With r²SCAN, we obtain for Sr2ZrPbO6 [Fm-3m] a mean atomic volume of 14.7 Å3/atom.

As measured, TiO2 (P42/mnm) has a volume of 10.40 Å³/atom (diffraction). With rSCAN, we obtain for rutile (titanium dioxide) a mean atomic volume of 10.4 Å3/atom.

With r²SCAN, we obtain for Hf2 O6 Ti1 [P-3m1] (at 5 GPa) a mean atomic volume of 10.1 Å3/atom.

With PET-MAD-S 1.6 (machine-learned potential), we obtain for Br6 Cs2 In1 Sc1 [Fm-3m] a mean atomic volume of 37.9 Å3/atom.